DFT results

HfPt2Cu, thin (100)-oriented layer, ~8 Å thick ({110} of the parent tetragonal lattice), outermost Cu replaced by Ag by r2SCAN => WF 4.67 eV
tetragonal Ca2Ni3P4 (space group P-4m2), neutral vacancy on the calcium sublattice, 36-atom supercell by r²SCAN+rVV10 => density of states N(E) averaged over approximately E_F ± 0.4 eV 0.527 states/eV per atom
Sc2MoAl3 (space group R-3m), neutral Sc vacancy, 24-atom cell, from the pure elements by r2SCAN => defect formation enthalpy ΔH_f 3.26 eV
orthorhombic BaAu2SiSe4(001) (space group I222), 12.4-Å-thick slab by HSE06 => mean distance to the closest neighbouring atom 2.466 angstrom, distance between the top and bottom atomic planes of the slab 11.37 angstrom, shortest interatomic distance d_min 2.293 angstrom
rhombohedral InAl4As4Sb (space group R3m) by r2SCAN => length of lattice vector a 4.144 angstrom, unit-cell edge length c 50.86 angstrom
monoclinic CdZn5O6 (space group Pm), aluminum-for-zinc substitution (site 4 of 5), site fraction 1/10 by r2SCAN => computed largest energy gap near the Fermi level 0.844 eV, computed energy gap between occupied and unoccupied states 0.000 eV
monoclinic TaV2N(010) (space group C2/m), 8.7-Å-thick slab by MVS => WF 4.48 eV
CoNi2Cu (space group P4/mmm), neutral Ni-on-Co antisite, 32-atom cell, from the pure elements by SOGGA (remark: doubtful: it includes the strain energy of another functional's geometry) => defect formation enthalpy ΔH_f 0.05 eV
Pt2Te (space group P63/mmc) by r²SCAN+SOC => mean atomic volume 19.5 Å³/atom
Rb2Cu2TiS4 (space group P42/mcm), Hf substituting for Ti, 1 in 4 by HSE06 => computed largest energy gap near the Fermi level 2.767 eV, computed energy gap between occupied and unoccupied states 2.767 eV [experiment: undoped Rb2Cu2TiS4 (P42/mcm): band gap = 2.19 eV (optical absorption)]
trigonal Hf2TiC3 (space group P-3m1), phosphorus-for-carbon substitution (site 3 of 4), site fraction 1/24 by r2SCAN => density of states N(E) averaged over approximately E_F ± 0.4 eV 0.140 states/eV per atom
monoclinic VSn2S5Se (space group Cm) by vdW-DF (remark: doubtful: it includes the strain energy of another functional's geometry) => formation energy -0.55 eV per atom
rhombohedral Y8GaSb3Te4 (space group R-3m), lead-for-antimony substitution, site fraction 1/6 by r2SCAN => density of states N(E) averaged over approximately E_F ± 0.4 eV 0.270 states/eV per atom
RhAgP2O8 (space group P-1), neutral Ag-on-P antisite, 36-atom cell, from the pure elements by r2SCAN => defect formation enthalpy ΔH_f 10.38 eV
tetragonal Sc4Co3Ga (space group P4/mmm) by PBEsol => mean atomic volume 15.5 Å³/atom
triclinic CuNb2O6(100) (space group P-1), 14.6-Å-thick slab by HSE06 (remark: not the ground state) => net magnetization 0.11 μ_B/atom